formula  symmetry  functional  heat of formation [eV/atom]  lab value
marcasite-type osmium diphosphide  -  r²SCAN+rVV10, corrected for spin-orbit coupling  -0.59  formation enthalpy = -0.455 eV/atom (298 K)
cubic beryllium telluride  F-43m  DFT (PBE)  -0.36  -
CsCl-type ruthenium aluminide  -  DFT-LDA  -0.65  formation enthalpy = -120 kJ/mol, or -0.64 eV/atom
hexagonal Mn3Sn  P63/mmc  rev-vdW-DF2  0.10  -
cubic cobalt diselenide  -  vdW-DF-cx  -0.35  formation enthalpy = -92.5 kJ/mol, or -0.32 eV/atom (298.15 K, from cell measurements at 343 to 431 K, electrochemical cell)
hexagonal Pb3Sc5  P63/mcm  optB88-vdW  -0.50  formation enthalpy = -490 kJ/mol (give or take 0.03, by direct synthesis calorimetry)
NbF5  C2/m  r²SCAN+D3  -3.33  formation enthalpy = -1813.8 kJ/mol (298 K)
orthorhombic Ba2GaTe5Y  Cmc21  r2SCAN meta-GGA  -1.55  -